DFT results

LaMn2Ge2 (I4/mmm) by PW91 -> average DOS within approximately ±0.4 eV of the Fermi level 0.741 states/eV per atom, spin polarisation near the Fermi level -23.30 %, maximum atom-resolved spin moment 2.064 μB; vs experiment: ordered moment 3.13 μB (ThCr2Si2-type tetragonal, for Mn, 28 K, powder neutron diffraction)
orthorhombic Sr3As4(0 1 0) surface (#43), 4.4 Å film by r2SCAN -> surface energy σ 0.55 J/m^2